Calculated properties

tin(II) sulfate (SnSO₄) in C2, monoclinic by r2SCAN+rVV10 => volume 14.4 Å³ per atom [experiment: SnSO4 (Pnma): volume 13.87 Å³/atom (diffraction)]
ZrVGa in Cmcm, orthorhombic by DFT (r2SCAN) => volume 16.8 Å³ per atom
LiAs₂PO₇ in P2₁, monoclinic by DFT (r2SCAN) => volume 13.8 Å³ per atom
Re₂TcSi₂ in I4/mmm, tetragonal by DFT (r2SCAN) => volume 13.2 Å³ per atom
AlB2-type tantalum diboride in P6/mmm, hexagonal by DFT (PBEsol) => volume 9.0 Å³ per atom [experiment: volume 8.90 Å³/atom (diffraction)]
Li2Ti3Bi4 in P63/mcm by r2SCAN+rVV10 => volume 22.1 Å³ per atom
scheelite holmium vanadate by DFT (PBEsol) => volume 11.5 Å³ per atom [experiment: HoVO4 (I41/amd): volume 13.30 Å³/atom (diffraction)]
Li₃AgMoO₅ in Cc, monoclinic by r2SCAN+rVV10 => volume 10.4 Å³ per atom
LuCoIn₅ in P4/mmm, tetragonal by DFT (r2SCAN) => volume 21.5 Å³ per atom
Na₂MgGeO₄ in Pmn2₁, orthorhombic by DFT (r2SCAN) => volume 13.3 Å³ per atom
YCu2ScTe4 in P3m1 by HSE06+D3 => volume 25.8 Å³ per atom
CsK₂CoO₄ in I-42m, tetragonal by r2SCAN+U => volume 19.5 Å³ per atom
Mg₃Ti₄C₃O₄ in R-3m, rhombohedral by DFT (PBEsol) => volume 9.7 Å³ per atom
Ta₃N₄ in Pm-3m, cubic by DFT (PBEsol) => volume 11.1 Å³ per atom
CaPtP in P6₃/mmc, hexagonal by r2SCAN+rVV10 => volume 19.7 Å³ per atom
GaAlSe₃ in Cmc2₁, orthorhombic by DFT (r2SCAN) => volume 23.8 Å³ per atom
ThSi2-type barium digermanide in I4₁/amd, tetragonal by DFT (r2SCAN) => volume 28.2 Å³ per atom [experiment: volume 27.76 Å³/atom (diffraction)]
Rb2Zn3SiP4 in C222 by r2SCAN+rVV10 => volume 22.1 Å³ per atom
ScFe2Ir5 in I4/mmm by DFT (r2SCAN) => volume 14.2 Å³ per atom
cesium beryllium borate fluoride (CsBe₂(BO₃)F₂) in R32, rhombohedral by DFT (r2SCAN) => volume 13.6 Å³ per atom [experiment: volume 13.58 Å³/atom (293 K, diffraction)]
Ru3OsSi4 in R-3m by DFT (r2SCAN) => volume 12.4 Å³ per atom
Hg2MoTe2O8 in C2/c by hybrid DFT (HSE06) => volume 24.7 Å³ per atom
Ti₂GeC MAX phase by DFT (r2SCAN) => volume 13.3 Å³ per atom
Li₃MoF₆ in P2₁/c, monoclinic by r2SCAN+U => volume 10.5 Å³ per atom